formula, space group, case, measured, method, remark, result
Zn5In2S8, I-4m2, -, -, hybrid DFT (HSE06), -, length of lattice vector a 7.728 Å; cell parameter along the c axis 11.00 Å; D_calc 4.109 g/cc; ⟨dNN⟩ 2.345 Å; shortest S–X distance (X in the first shell) 2.313 Å; longest S–X distance (X = first-shell neighbor) 2.510 Å
TaCo6Ti5, Cmmm, at 5 GPa, -, DFT-PBEsol, doubtful, magnetic moment 0.3 μB per atom
C3H9ClSi, P21/m, at 1.5 GPa, "C3H9ClSi (P21/m) at ambient pressure: volume 11.72 Å³/atom (157 K, diffraction)", rVV10, -, volume per atom 10 Å³ per atom
Sr4Se3, R-3m, -, -, DFT (r2SCAN), -, volume per atom 35 Å³ per atom
SrAg2Te2, C2/c, -, -, evGW0@r²SCAN, -, calculated band gap Eg 2.0 eV
Fe8Al3, R-3m, spins ferromagnetic, -, MS2, doubtful: it includes the strain energy of another functional's geometry, formation energy per atom -0.2 eV atom⁻¹
C20H16, P-1, at 4.5 GPa, -, HSE06+D3, -, longest C–X distance (X = first-shell neighbor) 1.494 Å; dilatation ΔV/V -17.54 %
Xe, P63/mmc, -, -, HSE06+D3, -, volume per atom 72 Å³ per atom
BeCu2SiSe4, Fmm2, -, -, DFT (r2SCAN), -, length of lattice vector a 7.511 Å; lattice parameter b 7.514 Å; cell parameter along the c axis 11.18 Å; D_calc 5.052 g/cc; ⟨dNN⟩ 2.312 Å
C5H10F6N2O4Se2, P21/c, -, -, rVV10, -, volume per atom 11 Å³ per atom
Sc4FeSeS2, P2/m, -, -, r²SCAN+rVV10, -, formation energy per atom -1.4 eV atom⁻¹
CsHBr2, I4/mcm, -, -, DFT-PBEsol, doubtful, direction-averaged hole mass mh (harmonic mean) 1.100 m_e